First-principles data

At the PET-OMat-S (machine-learned potential) level, a neutral missing indium atom (VIn) in In3Hf5 (P63/mcm, #193) (32-atom supercell, In-rich conditions) shows a formation enthalpy of 2.3 eV. According to PBEsol, Ni6Pt5V (Immm, #71) has an atomic volume of 13 Å3/atom. According to PBEsol, the (110) surface of WMnFeAl (F-43m) (6.2 Å film) has a specific surface energy of 3.0 J m-2. In the lab, NaCuZrS3 (Cmcm) shows a band gap of 1.4 eV (powder, diffuse reflectance). According to MS1, NaCuZrS3 (Cmcm) has a computed largest Eg near the Fermi energy of 0.883 eV and a computed HOMO-LUMO energy gap ΔEHL of 0.883 eV. At the HSE06 level, MnYCsBr6(11-20) (P312, #149) (10.5 Å slab) shows a largest atomic spin magnetic moment of 4.662 Bohr magnetons. According to PBEsol, an indium atom occupying a germanium lattice site (InGe) (site 1 of 2) in LaGe2TaO8 (I-4, #82) (substituted fraction x = 1/4) has a computed largest Eg near the Fermi energy of 2.826 eV and a computed HOMO-LUMO energy gap ΔEHL of 0.465 eV. According to PBEsol, a neutral O interstitial in TiTa5C3 (R3) (36-atom cell, from the pure elements) has a formation enthalpy of -3.4 eV. According to WC, Nb2Ta4W (Cm, #8) (remark: doubtful: it includes the strain energy of another functional's geometry) has a formation energy of 0.0 eV per atom. At the SG4 level, a neutral fluorine interstitial (F_i) in Sn3Zr2S3Se7 (Cm, #8) (30-atom simulation cell, with respect to the elemental phases) (remark: doubtful: it includes the strain energy of another functional's geometry) shows a formation enthalpy of -2.9 eV. At the PBEsol level, a phosphorus atom occupying an oxygen lattice site (PO) (site 6 of 8) in NbTaAl2O8 (Cm, #8) (doped with 6.25% phosphorus) shows a cell spin magnetic moment of 1 Bohr magnetons and a largest atomic spin magnetic moment of 0.287 Bohr magnetons. At the vdW-DF3-opt1 level, Al3NiRh2Zr2Hf(010) (Amm2, #38) (12.1 Å slab) shows a WF of 4.0 eV. According to HSE06, Co4LaCaAs4(101) (P4/mmm, #123) (3.7 Å slab) (remark: doubtful) has a WF of 4.5 eV. At the r2SCAN level, Sn2Ga3FeSc3(10-10) (P-62m, #189) (12.0 Å slab) shows a WF of 3.7 eV. At the MACE-MPA-0 (machine-learned potential) level, a tin atom occupying a copper lattice site (SnCu) in chalcopyrite GaCuS2 (I-42d, #122) (substituted fraction x = 1/8) shows a substitutional energy of 1.8 eV. According to LDA, a neutral missing scandium atom (VSc) in ScRbTe2 (P63/mmc, #194) (32-atom supercell) (remark: doubtful) has a cell spin magnetic moment of 0.970 Bohr magnetons. At the r2SCAN+SOC level, neutral antisite tungsten on the vanadium sublattice (W_V) (site 2 of 6) in MoWV14 (Cmmm, #65) (32-atom supercell) shows a DOS within ~0.4 eV of EF of 1.360 states/eV per atom. According to r2SCAN+SOC, BiGaRbH (P3m1, #156) has a formation energy of -0.3 eV per atom. At the PET-OMat-S (machine-learned potential) level, a lead atom occupying a bismuth lattice site (PbBi) (next to 4 Se and 2 Te) in Bi3TeSe3 (P21/m, #11) (substituted fraction x = 1/12) shows a substitutional energy of -0.5 eV. At the r2SCAN+D3(BJ) level, a sheet of Hf2Zr2SnS10 (C2/m) (2 layers) shows a conduction band minimum below the vacuum level of 5.6 eV. According to HSE06, a neutral missing nickel atom (VNi) (site 1 of 4) in Al6CuNi4Rh (Amm2, #38) (24-atom simulation cell, with respect to the elemental phases) (remark: doubtful: it includes the strain energy of another functional's geometry) has a formation enthalpy of 1.4 eV. At the WC level, In substituting for Al (next to 4 N) in Al5N4As (Cm) (1 in 15) shows a DOS within ~0.4 eV of EF of 0.097 states/eV per atom. According to HISS, Ga2InAsSb2 (Imm2, #44) has a computed band gap of 0.9 eV. At the BEEF-vdW level, CuThPO(100) (P4/nmm, #129) (3.9 Å slab) shows an ionization energy of 4.1 eV. At the AM05 level, a hafnium atom occupying a niobium lattice site (HfNb) in Al2NbTi (P4/mmm, #123) (substituted fraction x = 1/8) (remark: doubtful: it includes the strain energy of another functional's geometry) shows a substitutional energy of 0.0 eV. At the PBEsol level, a slab cut parallel to the (010) plane of CoFeSi (thickness: approx. 7 Å) shows a cell parameter a of 4.801 Å, a lattice constant b of 7.040 Å, an average nearest-neighbor distance of 2.314 Å and a distance between the outermost atomic planes of 5.967 Å. At the r2SCAN level, S substituting for O in MgH4O2At2 (C2/m) (1 in 8) shows a cell parameter a of 8.682 Å, a lattice constant b of 9.707 Å, a unit-cell edge length c of 4.334 Å, an average bond length at the dopant site (2 nearest neighbors) of 1.355 Å and a ΔV/V (per-atom volumes) of 3.262 %. At the mBEEF level, Pt5Al (P-62m) shows a DOS within ~0.4 eV of EF of 0.956 states/eV per atom. At the r2SCAN+SOC level, a gold atom occupying a platinum lattice site (AuPt) (site 1 of 2) in Cu3Pt4 (R3, #146) (substituted fraction x = 1/16) (remark: doubtful: it includes the strain energy of another functional's geometry) shows a substitutional energy of 0.3 eV. According to LDA, the (11-20) surface of YZrP2 (R-3m) (13.3 Å film) has a WF of 3.9 eV. According to PBEsol, CoNi4Ag3 (Cmmm) has a DOS within ~0.4 eV of EF of 1.225 states/eV per atom, a spin polarization P close to the Fermi level of -65.63 %, a largest atomic spin magnetic moment of 1.866 Bohr magnetons, a magnetocrystalline anisotropy energy (positive for an easy axis) of 0.015 meV atom⁻¹, a magnetocrystalline anisotropy constant K (K > 0 for an easy axis) of 0.184 MJ/m³ and an orbital magnetic moment of the most magnetic element of 0.103 Bohr magnetons. At the PBEsol level, a slab cut parallel to the (11-20) plane of Zn2Au4YMg (thickness: approx. 9 Å) shows a WF of 4.3 eV. At the rMS-RPBEl level, SnIn5Se6 (Cm, #8) (pair in the far arrangement) (remark: doubtful: it includes the strain energy of another functional's geometry) shows a pair interaction energy E_int (negative values indicate attraction) of 0.720 eV.